Simulation summary

r2SCAN meta-GGA predicts that AlN [R3m] (+0.8% uniaxial strain along [0001]) (remark: without LO-TO splitting) has a highest zone-center phonon of 867 cm-1. Measurements on AlN (F-43m) find a highest zone-centre phonon of 646 cm⁻¹ (film, infrared spectroscopic ellipsometry).
PET-MAD-S 1.6 (machine-learned potential) gives Al1 V2 [Cmcm, orthorhombic] (+2% biaxial strain parallel to (010)) (remark: without LO-TO splitting) a highest zone-center phonon of 389 cm-1.
r2SCAN meta-GGA gives Cr4 Ta1 Ti1 [F-43m, cubic] (+2% biaxial strain parallel to (110)) (remark: without LO-TO splitting) a highest zone-center phonon of 403 cm-1.
DFT (PBEsol) gives GdSnS [P4/nmm] (remark: without LO-TO splitting) a highest zone-center phonon of 334 cm-1.
PET-OMAD-S (machine-learned potential) predicts that Sr2AuAs [Fm-3m] (remark: without LO-TO splitting) has a highest zone-center phonon of 127 cm-1.
PET-OMat-S (machine-learned potential) predicts that Al2 Cu1 Ti1 [R3m, rhombohedral] (remark: without LO-TO splitting) has a highest zone-center phonon of 326 cm-1.
DFT (PBEsol) gives Cu1 Nb1 O3 [C2/m, monoclinic] (remark: without LO-TO splitting) a highest zone-center phonon of 877 cm-1.
DFT (PBEsol) predicts that Ge1 Li2 Pb1 S4 [I-42m, tetragonal] (remark: without LO-TO splitting) has a highest zone-center phonon of 392 cm-1.
DFT (PBEsol) gives Ta1 V5 [Cmmm, orthorhombic] (remark: without LO-TO splitting) a highest zone-center phonon of 245 cm-1.
PET-OMAD-S+D3(BJ) (machine-learned potential) gives Li1 P1 Pb1 [P4/nmm, tetragonal] (remark: without LO-TO splitting) a highest zone-center phonon of 362 cm-1.
PET-OMAD-S (machine-learned potential) predicts that Ag1 Ba1 Sb1 [P-6m2, hexagonal] (remark: without LO-TO splitting) has a highest zone-center phonon of 153 cm-1.
DFT (PBEsol) gives Ba2 Bi1 O6 [Fm-3m, cubic] (remark: without LO-TO splitting) a highest zone-center phonon of 526 cm-1.
MACE-MPA-0 (machine-learned potential) predicts that Ag1 Au1 Rb2 Te2 [P-6m2, hexagonal] (in the unit cell of K<sub>2</sub>AgAuTe<sub>2</sub>) (remark: without LO-TO splitting) has a highest zone-center phonon of 148 cm-1.
DFT (PBEsol) gives Ag2 S1 Si1 Sr1 Te3 [Cm, monoclinic] (remark: without LO-TO splitting) a highest zone-center phonon of 494 cm-1.
PET-OMAD-S (machine-learned potential) gives Au1 Ge1 P1 [R3m, rhombohedral] (remark: without LO-TO splitting) a highest zone-center phonon of 443 cm-1.
GFN1-xTB (tight binding) predicts that Be4CdTe5 [I-4m2] (-1.6% uniaxial strain along [001]) (remark: without LO-TO splitting) has a highest zone-center phonon of 639 cm-1.